Simulation summary

| Formula | Space group | Case | Method | Remark | Result | lab value |
|---|---|---|---|---|---|---|
| Mo4Cr | P-1 | - | r2SCAN-L | - | electronic density of states near the Fermi level (within about 0.4 eV) 0.732 states/eV per atom | - |
| ScNaSSe | R3m, rhombohedral | in the unit cell of ScAgSSe | LDA | - | theoretical bandgap 1.54 eV | - |
| Au2CdSiSe2Te2 | Fmm2 | - | r2SCAN | - | atomic volume 28.1 Å³ per atom | - |
| A15 V3Ir | - | uniaxially strained by +3% along [001] | HSE06 | - | atomic volume 13.5 Å³ per atom | unstrained V3Ir (Pm-3n): volume = 13.70 Å³/atom (diffraction) |
| indium monosulfide | Pnnm, orthorhombic | - | LC-ωPBE | - | theoretical bandgap 6.70 eV | band gap = 1.9 eV (single crystal, 300 K, optical measurements) |
| TiNbGaAl | Pmmm, orthorhombic | -2% equibiaxial strain in (100) | optB86b-vdW | - | electronic density of states near the Fermi level (within about 0.2 eV) 0.571 states/eV per atom; Fermi velocity averaged over the Fermi surface 4.713 10⁵ m/s; E(ε) − E(0) 4.359 meV atom⁻¹; mean biaxial stress (tension positive) -2.401 GPa | - |
| LiMgLaPd2 | I-4m2 | +0.8% uniaxial strain along [100] | OFR2 | - | atomic volume 20.0 Å³ per atom | - |
| Cs2MgSiTe4 | I-42m, tetragonal | - | rMS-RPBEl | - | atomic volume 42.6 Å³ per atom | - |
| Cu2CdHfSe2Te2 | Fmm2, orthorhombic | +1% biaxial strain in (001), no Poisson relaxation | r2SCAN | - | lowest zone-centre optic mode frequency (negative when imaginary) 43.05 cm-1 | - |
| RhPdZnAl | P4mm | - | rSCAN | - | electronic density of states near the Fermi level (within about 0.2 eV) 0.297 states/eV per atom; Fermi velocity averaged over the Fermi surface 6.176 10⁵ m/s | - |
| γ-tellurium dioxide | - | +4.5% [010]/[001] shear strain | optB88-vdW | doubtful: it relaxed to a cell whose proportions differ from the given one's by over 8% | theoretical bandgap 2.71 eV | unstrained TeO2 (amorphous): optical gap = 3.44 eV |
| CoNbVO6 | P1, triclinic | - | PBEsol | - | largest single-site spin moment (m_max) 2.456 μ_B | - |
| Nb2W3Mo4 | P-3m1, trigonal | - | LDA | - | electronic density of states near the Fermi level (within about 0.2 eV) 0.504 states/eV per atom | - |
| Mn3N | P6322, hexagonal | - | rMS-RPBEl | not the ground state | magnetic moment per atom 2.20 μB/atom | - |
| NbMoB2 | Amm2, orthorhombic | - | PBEsol | without LO-TO splitting | highest phonon wavenumber at q = 0 (without LO–TO splitting) 660 cm-1 | - |
| LaInSeS | Pm, monoclinic | - | RPA@r2SCAN | - | E_form -1.55 eV atom⁻¹ | - |